Calculated properties

[PBE0] alpha-GeSe (Pnma), neutral Ge-on-Se antisite, 32-atom cell: calculated largest Eg near the Fermi energy = 1.115 eV, calculated ε(lowest unoccupied) − ε(highest occupied) = 1.115 eV [experiment: undoped GeSe (Pnma): band gap 1.13 eV (single crystal, room-temperature absorption)]
[DFT-PBEsol] BaSrCd4P4 (C2/m): calculated largest Eg near the Fermi energy = 0.761 eV, calculated ε(lowest unoccupied) − ε(highest occupied) = 0.761 eV
[DFT-PBEsol] chromic fluoride (CrF3) (R-3c), neutral H at an interstitial site (H_{i}), 32-atom supercell: calculated largest Eg near the Fermi energy = 0.924 eV, calculated ε(lowest unoccupied) − ε(highest occupied) = 0.000 eV
[PBE0@PBE] CdGa2GeN4 (I-4), +1.5% biaxial strain in the (001) plane: calculated largest Eg near the Fermi energy = 2.704 eV, calculated ε(lowest unoccupied) − ε(highest occupied) = 2.704 eV
[DFT-r2SCAN] ordered AlP0.5As0.5 (R3m), Sn-on-As substitution (SnAs), Sn doping level: 14.3%: calculated largest Eg near the Fermi energy = 1.178 eV, calculated ε(lowest unoccupied) − ε(highest occupied) = 0.000 eV
[HSE06@PBE] Bi2Sb2SeTe5 (Cm): calculated largest Eg near the Fermi energy = 0.571 eV, calculated ε(lowest unoccupied) − ε(highest occupied) = 0.571 eV
[DFT-r2SCAN] ScGa4Al3N8 (Pm), neutral Ga monovacancy (VGa) (site 1 of 4), 32-atom supercell (remark: doubtful: the cell, or its vacuum, may be too small for this result): calculated largest Eg near the Fermi energy = 1.673 eV, calculated ε(lowest unoccupied) − ε(highest occupied) = 1.231 eV
[DFT-PBE] ordered Ge0.25Si0.75O2 (Immm), Ag-on-Si substitution (AgSi) (site 2 of 2), 1 of 9 replaced (remark: doubtful): calculated largest Eg near the Fermi energy = 1.969 eV
[HSE06@PBE] ordered In0.8Al0.2P (I-4): calculated largest Eg near the Fermi energy = 1.840 eV, calculated ε(lowest unoccupied) − ε(highest occupied) = 1.840 eV [experiment: In0.8Al0.2P (P63mc): band gap 1.8 eV (nanostructure, 300 K, broad cathodoluminescence peak assigned to the shell)]
[HSE06@PBE] ZnCdGaAl3O8 (R3m): calculated largest Eg near the Fermi energy = 4.557 eV, calculated ε(lowest unoccupied) − ε(highest occupied) = 4.557 eV
[LAK] ordered In0.5Al0.5Sb (P-4m2), Cd-on-In substitution (CdIn), doped with 25% cadmium and biaxially strained by -2.25% in the (001) plane: calculated largest Eg near the Fermi energy = 0.879 eV, calculated ε(lowest unoccupied) − ε(highest occupied) = 0.000 eV
[PBE0@PBE] Na2Zn2S3 (P21/c): calculated largest Eg near the Fermi energy = 3.951 eV, calculated ε(lowest unoccupied) − ε(highest occupied) = 3.951 eV [experiment: Na2Zn2S3 (C2/c): band gap 3.6 eV (powder, diffuse reflectance)]
[PBE+D3] Mg5ZnO6 (P31m), neutral O vacancy (site 2 of 3), 36-atom cell: calculated largest Eg near the Fermi energy = 2.029 eV, calculated ε(lowest unoccupied) − ε(highest occupied) = 2.029 eV
[DFT-PBEsol] K3TaO8 (I-42m): calculated largest Eg near the Fermi energy = 3.274 eV, calculated ε(lowest unoccupied) − ε(highest occupied) = 3.274 eV
[DFT-PBE] MgCdZn4O6 (P1), neutral Zn vacancy (site 2 of 4), 24-atom cell: calculated largest Eg near the Fermi energy = 0.904 eV, calculated ε(lowest unoccupied) − ε(highest occupied) = 0.000 eV
[HSE06@PBE] HfZrGe2O8 (I-4): calculated largest Eg near the Fermi energy = 5.897 eV, calculated ε(lowest unoccupied) − ε(highest occupied) = 5.897 eV
[HSE06@PBE] SnSSe (I4_1md), neutral S monovacancy (VS), 24-atom supercell: calculated largest Eg near the Fermi energy = 0.742 eV, calculated ε(lowest unoccupied) − ε(highest occupied) = 0.742 eV [experiment: SnSSe (alloy, P-3m1): band gap 1.59 eV (nanostructure, diffuse reflectance)]
[HSEsol] tin monocarbide (SnC) (P6_3mc): calculated largest Eg near the Fermi energy = 1.698 eV, calculated ε(lowest unoccupied) − ε(highest occupied) = 1.698 eV
[DFT-PBEsol] SrPbTi2O6 (Pmm2), neutral O interstitial (O_{i}), 40-atom supercell: calculated largest Eg near the Fermi energy = 1.905 eV, calculated ε(lowest unoccupied) − ε(highest occupied) = 1.905 eV [experiment: Pb0.5Sr0.5TiO3 (alloy): optical gap 3.55 eV (film)]
[DFT-HSE06] ordered Si0.5Ge0.5 (Imm2), Sn-on-Ge substitution (SnGe), 1 of 16 replaced: calculated largest Eg near the Fermi energy = 0.496 eV, calculated ε(lowest unoccupied) − ε(highest occupied) = 0.496 eV [experiment: Si0.5Ge0.5 (alloy, amorphous): optical gap 1.43 eV (film, hydrogenated a-Si,Ge:H, about 50 at.% Ge, magnetron sputtered, Tauc plot)]
[DFT-PBEsol] In4AlP4As (Cm), neutral P-on-In antisite defect (PIn) (site 4 of 4), 30-atom supercell: calculated largest Eg near the Fermi energy = 0.284 eV, calculated ε(lowest unoccupied) − ε(highest occupied) = 0.284 eV
[PBE+D3(BJ)] Cs2ClBr (P4/mmm), Te substituting for Br, under +1.2% of biaxial strain in the (001) plane, 1 in 8: calculated largest Eg near the Fermi energy = 3.451 eV, calculated ε(lowest unoccupied) − ε(highest occupied) = 0.000 eV
[DFT-HSE06] wurtzite MgTe (P63mc), I substituting for Te, under -0.5% of biaxial strain in the (0001) plane, 1 in 18: calculated largest Eg near the Fermi energy = 2.817 eV, calculated ε(lowest unoccupied) − ε(highest occupied) = 0.000 eV, total spin magnetic moment of the cell = 1 Bohr magnetons, largest local magnetic moment (spin contribution) = 0.014 Bohr magnetons [experiment: undoped MgTe (β, wurtzite, P63mc): band gap 3.49 eV (direct)]
[DFT-PBE] zinc blende cadmium(II) selenide, Cu-on-Cd substitution (CuCd), 1 of 16 replaced: calculated largest Eg near the Fermi energy = 0.312 eV, calculated ε(lowest unoccupied) − ε(highest occupied) = 0.000 eV [experiment: undoped CdSe (zincblende, F-43m): band gap 1.7 eV (300 K)]